First-principles data

According to RS-DDH, wurtzite GaP has a calculated band gap of 2.09 eV. As measured, GaP (P63mc) has a band gap of 2.19 eV (nanostructure, film, 10 K, photoluminescence excitation). At the HSE06 hybrid DFT level, trigonal In5GaN5As [#156] shows a calculated band gap of 0.00 eV. According to HSE06 hybrid DFT, rhombohedral Mg5S2Se2Te [#160] has a calculated band gap of 2.26 eV. According to GW (G₀W₀@HSE06), tetragonal IrTaO4 [#109] has a calculated band gap of 2.72 eV. At the DFT-LDA level, cubic ordered Mg0.25Zn0.75O [#215] shows a calculated band gap of 1.30 eV. Experimentally, Mg0.25Zn0.75O (alloy, wurtzite, P63mc) has a band gap of 3.8 eV (film, 300 K, optical absorption). According to HSE06 hybrid DFT, orthorhombic Ga2Al2Sb3P7 [#44] has a calculated band gap of 0.00 eV. According to HSE06 hybrid DFT, Ni4CdSb [C2/m] (remark: doubtful) has a calculated band gap of 0.00 eV. According to MS1, rhombohedral MgCdSTe [#160] ((0001)-plane biaxial strain: +2%, cell clamped out of plane) has a calculated band gap of 1.35 eV. At the HSE06 hybrid DFT level, rhombohedral ordered BaS0.5Te0.5 [#166] (cell parameters taken from Pb2STe) shows a calculated band gap of 1.63 eV. At the CAM-B3LYP level, B2PSb [R3m] shows a calculated band gap of 4.10 eV. At the DFT-LDA level, rhombohedral Pb4CdSe2Te3 [#160] shows a calculated band gap of 0.40 eV. According to r2SCAN+rVV10, cubic TaNiSi [#216] (biaxially strained by -2% in the (001) plane) has a calculated band gap of 0.00 eV. According to r2SCAN+SOC, orthorhombic WRh [#51] (biaxially strained by +1.2% in the (010) plane) has a calculated band gap of 0.00 eV. In the lab, unstrained WRh (phase not stated) shows a band gap of 0 eV (a metal, no gap). According to DFT (PBEsol), orthorhombic ordered AlP0.8Sb0.2 [#44] has a calculated band gap of 0.43 eV. At the evGW0@r2SCAN level, orthorhombic ordered Sn0.25Si0.75O2 [#65] shows a calculated band gap of 6.43 eV. At the HSE06 hybrid DFT level, Y2Ni2Ga [Immm] (+1.5% biaxial strain in the (001) plane) shows a calculated band gap of 0.00 eV. According to r2SCAN meta-GGA, cubic BaCaZnCd [#216] (cell parameters taken from BaCaZnIn) has a calculated band gap of 0.00 eV. At the DFT (PBEsol) level, trigonal AlGeSb [#164] shows a calculated band gap of 0.00 eV. According to HSE06 hybrid DFT, tetragonal HfAg5 [#123] has a calculated band gap of 0.00 eV. At the r2SCAN+rVV10 level, orthorhombic Zn3STe2 [#44] shows a calculated band gap of 1.58 eV. At the r2SCAN meta-GGA level, tetragonal Hf4Nb3 [#139] shows a calculated band gap of 0.00 eV. At the r2SCAN meta-GGA level, monoclinic PbGe [#12] (external pressure of 2 GPa) shows a calculated band gap of 0.00 eV. At the r2SCAN+rVV10 level, orthorhombic NbVO5 [#31] (biaxially strained by +1.6% in the (001) plane) shows a calculated band gap of 2.15 eV. According to r2SCAN+D3(BJ), trigonal Lu2O2Se [#164] has a calculated band gap of 2.51 eV.